Formula, Symmetry, Case, measured, Method, Result
tetragonal W2Nb, "I4/mmm, #139", +0.8% biaxial strain in the (001) plane, -, PET-MAD-S 1.6 (machine-learned potential), lowest ω_opt(Γ) (< 0 if imaginary) 135.6 cm⁻¹
trigonal TiSiC2, "P3m1, #156", +2.4% biaxial strain in the (0001) plane, -, DFT (PBE), unit-cell edge length a 3.327 angstrom; lattice parameter c 5.007 angstrom; mass density 3.459 g/cm³; average nearest-neighbour interatomic distance 1.935 angstrom; shortest Si–X distance (X in the first shell) 1.886 angstrom; d_max from Si to its first coordination shell 1.977 angstrom
tetragonal Cd2SSe, "P-4m2, #115", -, -, MS2, V/N 27.0 Å³/atom
cubic TaK2Cl6, "Fm-3m, #225", at 2 GPa, "TaK2Cl6 (Fm-3m) at ambient pressure: volume = 27.72 Å³/atom (293 K, diffraction)", PET-OMAD-S (machine-learned potential), V/N 23.8 Å³/atom